Simulation summary

According to PBEsol, chalcopyrite copper indium telluride has a longitudinal wave velocity v<sub>l</sub> of 3.60 km/s, a shear wave velocity of 1.85 km/s and a T<sub>Debye</sub> of 198 K. When it is measured, the longitudinal speed of sound is 3.52 km/s (at room temperature, by ultrasonic pulse-echo, on a polycrystal), the transverse speed of sound is 1.85 km/s (at room temperature, by ultrasonic pulse-echo, on a polycrystal) and the Debye temperature is 195 K (chalcopyrite, calorimetric, 0 K value, low-temperature specific heat).

According to BEEF-vdW, MAX-phase Ti<sub>2</sub>AlN has a bulk modulus B<sub>0</sub> of 157 GPa. In the lab, Ti2AlN (P63/mmc) shows a bulk modulus of 169 GPa (powder, synchrotron X-ray diffraction in a diamond anvil cell to about 50 GPa).